Computed values

formula & symmetry & case & theory & remark & ω_max(Γ) [1/cm] & measured \\
\hline
rhombohedral K4CdP2 & R-3m & +1.6% uniaxial deformation along [11-20], cell otherwise fixed & r²SCAN & without LO-TO splitting & 343 & unstrained K4CdP2 (R-3m): highest zone-centre phonon 355 cm⁻¹ (powder, far-infrared absorption) \\
trigonal Ti3Mo3C2N4 & P-3m1 & - & PET-MAD-S 1.6 (machine-learned potential) & without LO-TO splitting & 684 & - \\
trigonal HgMgSe2 & P3m1 & - & MACE-MPA-0 (machine-learned potential) & without LO-TO splitting & 248 & - \\
trigonal Cd3MgZn2O6 & P31m & +1% uniaxial deformation along [11-20], cell otherwise fixed & r²SCAN & without LO-TO splitting & 549 & - \\
orthorhombic Ru3NiRh2Al6 & Cmmm & - & PET-OMat-S (machine-learned potential) & without LO-TO splitting & 364 & - \\
B2 TiCo & Pm-3m & - & EAM (force field) & without LO-TO splitting & 269 & - \\
high quartz (SiO2) & - & - & PBEsol & without LO-TO splitting & 1179 & SiO2 (rutile (stishovite), P42/mnm): highest zone-centre phonon 967 cm⁻¹ (Raman scattering) \\
GaAs & - & - & GFN1-xTB (tight binding) & without LO-TO splitting & 213 & highest zone-centre phonon 269.1 cm⁻¹ (polycrystal, 295 K, micro-Raman) \\
orthorhombic BaSrTiSnO6 & Pmmm & at 5 GPa & rigid-ion Morse (force field) & without LO-TO splitting & 790 & - \\
anatase TiO2 & - & -1.5% [001] uniaxial strain & PET-OMat-S (machine-learned potential) & without LO-TO splitting & 599 & unstrained TiO2 (anatase, I41/amd): highest zone-centre phonon 639 cm⁻¹ (powder, Raman) \\
orthorhombic CoIrPAs & Pmm2 & - & MACE-MPA-0 (machine-learned potential) & without LO-TO splitting & 338 & - \\
SrCaTiFeO6 & F-43m & - & PET-OMat-S (machine-learned potential) & without LO-TO splitting & 787 & - \\
monoclinic AgHgPS3 & Cc & - & PET-OMAD-S (machine-learned potential) & without LO-TO splitting & 440 & - \\
tetragonal MgHgZn2Te4 & P-4m2 & - & PET-OMat-S (machine-learned potential) & without LO-TO splitting & 270 & - \\
orthorhombic Sb3N5 & Imm2 & - & PET-OMat-S (machine-learned potential) & doubtful: it relaxed to a cell whose proportions differ from the given one's by over 8%; without LO-TO splitting & 811 & - \\
tetragonal LaSc2S4I & P4/mmm & - & PBEsol & without LO-TO splitting & 315 & - \\
orthorhombic RuB2 & Pmmn & +2% [001] uniaxial strain & PBEsol & without LO-TO splitting & 848 & - \\
hexagonal PdS & P6_3/mmc & - & PET-MAD-S 1.6 (machine-learned potential) & without LO-TO splitting & 242 & PdS (tetragonal PdS, P42/m): highest zone-centre phonon 400.1 cm⁻¹ (ceramic, 10 K, Raman scattering) \\
B32 LiGa & - & - & MACE-MPA-0 (machine-learned potential) & without LO-TO splitting & 338 & - \\
orthorhombic HfZrSnSiSe8 & Pmmm & - & MACE-MPA-0 (machine-learned potential) & without LO-TO splitting & 270 & - \\
tetragonal HfZrN2 & P4/mmm & - & rev-vdW-DF2 & without LO-TO splitting & 523 & - \\
anatase-type SnO2 & I4_1/amd & - & MACE-MPA-0+D3(BJ) (machine-learned potential) & without LO-TO splitting & 646 & SnO2 (rutile, P42/mnm): highest zone-centre phonon 779.2 cm⁻¹ (powder, Raman) \\
NaBiF2Br2 & P4mm & +2% biaxial strain in the (001) plane & PBEsol & without LO-TO splitting & 281 & - \\
orthorhombic InS & Pnnm & (100) biaxial strain, ε = +2.4% & MACE-MPA-0 (machine-learned potential) & doubtful: it relaxed to a cell whose proportions differ from the given one's by over 8%; without LO-TO splitting & 294 & unstrained InS (Pnnm): highest zone-centre phonon 317.6 cm⁻¹ (single crystal, 300 K, Raman scattering) \\
trigonal TiMoN2 & P-3m1 & - & PET-OMat-S (machine-learned potential) & without LO-TO splitting & 562 & - \\
trigonal SnGe11 & P3m1 & - & PBEsol & without LO-TO splitting & 278 & - \\
B2 MgSc & - & +2% [110] uniaxial strain & PBEsol & without LO-TO splitting & 268 & - \\
trigonal Cd2PI & P3m1 & biaxially strained by -2.4% in the (0001) plane, cell otherwise fixed & LDA & without LO-TO splitting & 321 & - \\
trigonal PbSi3C2Ge2 & P3m1 & - & PET-MAD-S 1.6 (machine-learned potential) & without LO-TO splitting & 758 & - \\
Sc2Te3 & - & free-standing 2D crystal, uniaxially strained by +2% along a shortest lattice vector & PBE & without LO-TO splitting & 239 & - \\
tetragonal YTaO4 & P-4m2 & - & PBEsol & without LO-TO splitting & 664 & YTaO4 (M fergusonite (monoclinic)): highest zone-centre phonon 825 cm⁻¹ (Raman-active modes only, Raman spectroscopy) \\
Al3As2Sb & Imm2 & +2.4% uniaxial strain along [100] & PET-MAD-S 1.6+D3(BJ) (machine-learned potential) & without LO-TO splitting & 351 & - \\